Formula, Symmetry, Case, Method, Remark, Result, measured
B3AlP2Sb2, Amm2, -, DFT (PBE), -, bulk elastic modulus 92 GPa, -
VS, P-6m2, -, DFT-LDA, -, density of states within about 0.2 eV of the Fermi energy 0.692 states/eV per atom; average Fermi velocity 3.724 10⁵ m/s, -
AgInAsCl, I212121, under biaxial strain of +1% in the (001) plane, HSE06@PBE, -, calculated band gap Eg 0.91 eV, -
RuIn3, P42/mnm, -3% uniaxial strain along [110], DFT (PBE), -, a-axis lattice constant 6.994 Å; lattice parameter c 7.481 Å; ρ 8.091 g/cc; mean nearest-neighbour (NN) spacing 2.679 Å; shortest Ru–X distance (X in the first shell) 2.616 Å; distance from ruthenium to the furthest atom in its first coordination sphere 3.096 Å, "unstrained RuIn3 (P42/mnm): a = 7.003, c = 7.247 Å (diffraction)"
Hg3Zn3SeTe5, P3m1, -, MACE-MPA-0+D3(BJ) (machine-learned potential), without LO-TO splitting, highest-frequency Γ mode without LO–TO splitting 180 cm-1, -
cubic perovskite barium titanium oxide, -, "(001) plane strained biaxially by -4.5%, remaining dimensions unchanged", MACE-MPA-0 (machine-learned potential), -, strain energy 77.96 meV per atom; average in-plane stress (tensile positive) -23.95 GPa, -
CaBe2As2, P-3m1, "ε_[0001] = -1%, uniaxial", PET-OMAD-S+D3(BJ) (machine-learned potential), -, strain energy 0.772 meV per atom; applied uniaxial stress (σ > 0 for tension) -1.443 GPa, -
wurtzite indium(III) nitride, P63mc, at 0.5 GPa, DFT (PBE), -, calculated band gap Eg 0.00 eV, "InN (P63mc) at ambient pressure: band gap 0.7 eV (300 K, direct)"